[optB88-vdW//rev-vdW-DF2] nickel disilicide(111) surface (Fm-3m), outer planes as cut: Ni/Si/Si/Ni at depths of 0.0/0.8/2.4/3.1 Å (remark: not checked against measurements): work function = 4.46 eV [measured: NiSi2 (Fm-3m): work function = 5.03 eV]
[RPBE//rev-vdW-DF2] HfSi (Pnma), (111) surface, outer planes as cut: Hf/Si/Si/Hf at depths of 0.0/0.7/1.0/1.7 Å, axes: 6.9 × 3.8 × 5.2 Å (remark: not checked against measurements): work function = 3.35 eV
[rev-vdW-DF2] rhodium silicide Rh2Si (Pnma), (102) face, outer planes as cut: Rh/Rh/Rh/Rh at depths of 0.0/0.2/0.3/0.5 Å, axes: 5.5 × 3.9 × 7.4 Å (remark: not checked against measurements): work function = 5.02 eV
[optB88-vdW//rev-vdW-DF2] titanium disilicide(011) surface (Fddd), outer planes as cut: Ti2/Si2/Si2/Ti2 at depths of 0.0/1.0/2.0/3.0 Å, axes: 4.8 × 8.3 × 8.5 Å (remark: not checked against measurements): work function = 3.22 eV [measured: TiSi2 (Fddd): work function = 3.95 eV]
[optB88-vdW//rev-vdW-DF2] pentamolybdenum trisilicide(110) surface (I4/mcm), outer planes as cut: Mo2Si2/Mo2/Si/Mo2 at depths of 0.0/1.4/2.3/2.4 Å, axes: 9.7 × 9.7 × 4.9 Å (remark: not checked against measurements): work function = 4.80 eV
[RPBE on rescaled PBEsol geometries] Ru (P63/mmc), (1 1 -2 11) surface, unreconstructed, vicinal to (0001) (remark: not checked against measurements): work function = 4.42 eV
[r²SCAN+rVV10//rev-vdW-DF2] nickel monosilicide(100) surface (Pnma), outer planes as cut: Ni/Ni/Si/Si at depths of 0.0/0.1/1.0/1.7 Å, axes: 5.2 × 3.4 × 5.6 Å (remark: not checked against measurements): work function = 4.83 eV [measured: NiSi (Pnma): work function = 4.82 eV]
[RPBE//rev-vdW-DF2] dinickel silicide(100) surface (Pnma), outer planes as cut: Si/Si/Ni/Ni at depths of 0.0/0.4/0.6/1.2 Å, axes: 5.0 × 3.7 × 7.0 Å (remark: not checked against measurements): work function = 4.62 eV [measured: Ni2Si (Pnma): work function = 4.9 eV]
[rev-vdW-DF2] intermetallic PdAl(100) surface (P2_13), outer planes as cut: AlPd/AlPd/Al/Pd at depths of 0.0/1.5/2.4/2.5 Å (remark: not checked against measurements): work function = 4.69 eV
[rev-vdW-DF2] TiSi (Pnma), (210) surface, outer planes as cut: Si2/Ti2/Ti2/Si2 at depths of 0.0/0.1/0.6/0.8 Å, axes: 6.5 × 3.6 × 5.0 Å (remark: not checked against measurements): work function = 4.59 eV
[RPBE on rescaled PBEsol geometries] CoSi2, (221) surface, fluorite structure, unreconstructed, terrace ending in a whole Si-Co-Si layer, vicinal to (111), third lowest-energy edge termination in PBEsol at midway chemical potentials, whose least coordinated atom is Co with 4 neighbours, with 1 fewer Si atom per period than the crystal and its terraces would have (remark: not checked against measurements): work function = 4.52 eV
[RPBE] 1/4 ML Cl on Cu(111) (remark: the added element's arrangement is assumed): work function = 5.28 eV
[r²SCAN+rVV10//rev-vdW-DF2] trimolybdenum silicide(111) surface (Pm-3n), outer planes as cut: Si/Mo3/Si/Mo3 at depths of 0.0/0.7/1.4/2.1 Å (remark: not checked against measurements): work function = 4.44 eV
[DFT (PBEsol)] iridium(335) surface (Fm-3m), non-reconstructed, misoriented from the (111) plane (remark: not checked against measurements): work function = 5.44 eV [measured: Ir (phase not stated): work function = 5.4 eV (zero-temperature intercept of linear fit in T)]
[rev-vdW-DF2] zirconium disilicide(130) surface (Cmcm), outer planes as cut: Si/Zr/Si/Si at depths of 0.0/0.1/0.3/1.7 Å, axes: 3.7 × 14.8 × 3.7 Å (remark: not checked against measurements): work function = 3.86 eV [measured: ZrSi2 (Cmcm): work function = 3.95 eV]
[r2SCAN meta-GGA] Al (Fm-3m), cleavage through a sheet of Hf on Al sites in the (111) plane, 3.63 Hf per nm² or 1 per 4 primitive cells of the plane, neutral cell, cut between atomic planes 2.30 Å apart, with Hf on the relaxed surface after cleaving: work function (of the face with Hf) = 4.14 eV
[DFT (PBEsol)] titanium(III) nitride(332) surface (Fm-3m), N-terminated (111) vicinal, no reconstruction, 2nd-lowest-energy step termination at mid-range μ in PBEsol, lowest CN = 2 (N), N step excess of +0.33 atoms per period over bulk and terrace contributions (remark: not checked against measurements): work function = 7.14 eV [measured: TiN (Fm-3m): work function = 4.7 eV]
[optB88-vdW//rev-vdW-DF2] NiAl (Pm-3m), (111) surface, outer planes as cut: Ni/Al/Ni/Al at depths of 0.0/0.8/1.7/2.5 Å (remark: not checked against measurements): work function = 4.63 eV [measured: NiAl (CsCl structure (B2), Pm-3m): work function = 4.81 eV ((110) face, photoemission low-energy cutoff)]
[r²SCAN+rVV10 on rescaled PBEsol geometries] elemental rhodium(223) surface (Fm-3m), non-reconstructed, misoriented from the (111) plane (remark: not checked against measurements; run without spin, though a magnetic state lies lower): work function = 5.03 eV [measured: Rh (Fm-3m): work function = 4.98 eV (thermionic)]
[RPBE//rev-vdW-DF2] ZrAl3 (I4/mmm), (001) surface, outer planes as cut: Al2/Al/Zr/Al2 at depths of 0.0/2.2/2.3/4.3 Å, axes: 4.0 × 4.0 × 17.3 Å (remark: not checked against measurements): work function = 4.11 eV [measured: ZrAl3 (phase not stated): work function = 3.31 eV (1400 K, approximate)]
[optB88-vdW//rev-vdW-DF2] NbSi2 (P6422), (10-10) surface, outer planes as cut: Si/Nb2/Si/Si2 at depths of 0.0/0.8/1.5/2.2 Å (remark: not checked against measurements): work function = 4.47 eV [measured: NbSi2 (P6222): work function = 4.2 eV]
[RPBE] Nb (100): work function = 3.39 eV
[RPBE on r²SCAN+rVV10 geometries] bare θ-TaN(0001), ending in Ta: work function = 4.93 eV
[optB88-vdW//rev-vdW-DF2] vanadium disilicide(10-10) surface (P6_222), outer planes as cut: V2/Si/Si2/V at depths of 0.0/0.7/1.3/2.0 Å (remark: not checked against measurements): work function = 4.01 eV [measured: VSi2 (P6422): work function = 4.63 eV (photoemission in ultrahigh vacuum)]